Simulation summary

Task: estimate the RPBE result for rhombohedral perovskite BiAlO₃.
Answer: calculated largest spacing between adjacent energy levels near the Fermi level 2.926 eV and calculated energy of the lowest unoccupied state relative to the highest occupied state 2.926 eV

Task: estimate the PBE result for the (001) facet of W₂MoSi₆ (space group Fmmm) (13.6 Å film).
Answer: work function 4.3 eV

Q: What does PBE+D4 give for the (11-20) surface of Ga3AlAs3Sb (space group P3m1) (10.3 Å film) (remark: doubtful: it includes the strain energy of another functional's geometry)?
A: The E_surf is 0.7 J/m2.

Task: estimate the PBE result for a Ga-for-Ge substitution (4-fold site) in ordered Sn₁.₅Ge₁.₅N₄ (space group Imm2) (1 in 6) (remark: doubtful: it includes the strain energy of another functional's geometry).
Answer: substitutional energy 0.3 eV

Task: estimate the MACE-MPA-0 (machine-learned potential) result for ordered Zr₀.₂₅Hf₀.₇₅O₂ (space group C2/m).
Answer: atomic volume 13 A^3/atom

Task: estimate the r2SCAN result for a N-for-O substitution in AgO (space group P4₂/mmc) (6.25% N).
Answer: unit-cell edge length a 3.227 Å, cell length c 5.546 Å, average distance from the impurity site to the 4 nearest atoms 2.082 Å and relative change in volume per atom -0.537 %

Q: What does RPBE give for the (110) surface of rock-salt SrTe (space group Fm-3m) (7.1 Å film)?
A: The electron affinity (EA) is 2.6 eV.
Experiment gives SrTe (Fm-3m) an electron affinity of 2.4 eV (temperature dependence of conductivity and thermionic emission).

Q: What does PW91 give for L10 NiCu (remark: doubtful: it includes the strain energy of another functional's geometry)?
A: The formation energy per atom is 0.1 eV atom⁻¹.

Q: What does r2SCAN give for a neutral Ga-site vacancy (10-fold site) in PdGa₅ (space group I4/mcm) (48-atom cell, Ga-rich) (remark: doubtful)?
A: The defect formation enthalpy ΔHf is 0.3 eV.

Task: estimate the LDA result for a neutral As-site vacancy in NaCuAs (space group P6₃/mmc) (24-atom cell, from the pure elements) (remark: doubtful: the cell, or its vacuum, may be too small for this result).
Answer: defect formation enthalpy ΔHf 1.6 eV

Task: estimate the r2SCAN+D3(BJ) result for ordered Hf₀.₅Ti₀.₅O₂ (space group I4̄m2).
Answer: calculated largest spacing between adjacent energy levels near the Fermi level 2.633 eV and calculated energy of the lowest unoccupied state relative to the highest occupied state 2.633 eV
When Hf0.5Ti0.5O2 (orthorhombic, Pbcn) is measured, the optical gap is 3.42 eV (film, annealed, indirect allowed transition, XPS Hf:Ti 0.38:0.62, optical absorption).

Q: What does PBE give for the (111) facet of cuprite Cu₂O (10.0 Å film)?
A: The calculated band gap is 0.5 eV.
Experimentally, bulk Cu2O (cuprite, Pn-3m) has a band gap of 2.17 eV (single crystal, 1.2 K, optical absorption).